First-principles data

- Au3Sc (P63/mmc, #194): PBE volume 19 Å^3/atom
- ordered W0.25Mo0.75O3 (Cm, #8): LDA volume 12 Å^3/atom
- S (P3221): revPBE+D3(BJ) volume 21 Å^3/atom [measured: S (Fddd): volume = 25.76 Å³/atom (298 K, diffraction)]
- HfZrSi2O8 (I-4m2): PBEsol volume 11 Å^3/atom
- Pb2ZrHfBa4O12 (I4/mmm, #139): PBEsol volume 15 Å^3/atom
- ScCrC2 (P63/mmc): PBE volume 10 Å^3/atom
- MoSTe (R3m, #160): PBE+D3(BJ) volume 20 Å^3/atom
- zinc-blende AlAs (F-43m): PET-OMat-S (machine-learned potential) volume 24 Å^3/atom [measured: volume = 22.67 Å³/atom (diffraction)]
- Al3Cu2Ag (P2/m, #10): PET-OMAD-S (machine-learned potential) volume 14 Å^3/atom
- AuAg3As4O12 (C2, #5): PBE volume 18 Å^3/atom
- Nb2Ta2PN3 (C2, #5): PBEsol volume 12 Å^3/atom
- InAs (Pa-3, #205): PBE volume 27 Å^3/atom [measured: InAs (F-43m): volume = 27.79 Å³/atom (diffraction)]